Computed values

When IrAl7 (space group Pmmm) is calculated with hybrid DFT (HSE06), the ΔE_f is -0.3 eV/atom.

When ordered Ba0.5Sr0.5Te (space group P4/mmm) is calculated with DFT (r2SCAN), the cell volume per atom is 41 Å3/atom.

When Rb3Al2GaBi3H3 (space group R3) (+3% strain along the [1-100] axis, no transverse cell relaxation) is calculated with DFT (r2SCAN), the total energy per atom referenced to zero strain is 4.750 meV per atom and the uniaxial stress (+ tensile, − compressive) is 1.749 GPa.

We ran PBE0-1/3 on ordered AlP0.5Sb0.5 (space group R3m) (at 1 GPa) and found that its calculated minimum direct band gap is 2.462 eV.

We ran OFR2 on ZrNiCu4 (space group F-43m) and found that its average DOS within approximately ±0.2 eV of the Fermi level is 0.430 states/eV per atom.

When alpha-AgGaO2 (space group R-3m) is calculated with DFT (r2SCAN), the C44 is 13.32 GPa, the highest Gamma-point phonon wavenumber of the calculated cell is 667.9 cm^-1 and the polycrystalline Poisson's ratio ν (Hill average) is 0.362.

When CuAgAl2C2O2Cl8 (space group P1) (ε_[010] = +0.75%, uniaxial) is calculated with rVV10, the cell volume per atom is 24 Å3/atom.

When c-Hf3N4 is calculated with hybrid DFT (HSE06), the calculated band-gap energy is 1.9 eV. When it is measured, the band gap is 2.05 eV (soft X-ray absorption and emission spectroscopy).

When Mg4ZnS2Se3 (space group Imm2) (biaxially strained by +0.75% in the (001) plane) is calculated with DFT (PBEsol), the total energy per atom referenced to zero strain is 0.403 meV per atom and the mean in-plane stress (negative in compression) is 0.357 GPa.

When Mg2Al2Te4Se (space group P-3m1) (+0.5% uniaxial strain along [1-100]) is calculated with PET-OMAD-S+D3(BJ) (machine-learned potential), the wavenumber of the lowest-lying optical phonon at the Brillouin zone centre (negative if imaginary) is 30.81 cm^-1.

We ran LAK on SrAsH (space group P2_1/m) (biaxially strained by +1.6% in the (010) plane) and found that its cell volume per atom is 24 Å3/atom.

We ran DFT (r2SCAN) on SnSi5 (space group I-4m2) (ε_[110] = +1.2%, uniaxial) and found that its wavenumber of the lowest-lying optical phonon at the Brillouin zone centre (negative if imaginary) is 92.60 cm^-1, its average lattice thermal conductivity at room temperature is 48.23 W m⁻¹ K⁻¹, its phonon thermal conductivity perpendicular to the c-axis at room temperature is 56.88 W m⁻¹ K⁻¹ and its directionally averaged lattice thermal conductivity at room temperature without isotope scattering is 52.80 W m⁻¹ K⁻¹.

When MgIn2SiO6 (space group R-3) is calculated with r2SCAN+D3(BJ), the ΔE_f is -2.4 eV/atom.

When Nb2MoCo (space group P4/mmm) (+2.4% uniaxial strain along [001]) is calculated with r2SCAN+rVV10, the calculated band-gap energy is 0.0 eV.

We ran HSE12s on RhBiSe (space group P2_13) (at 10 GPa) (remark: without LO-TO splitting) and found that its highest Γ-point phonon frequency is 272 cm^-1.

We ran DFT (PBEsol) on BaTeO3 (space group P2_1/m) and found that its θ_D^el is 252.4 K.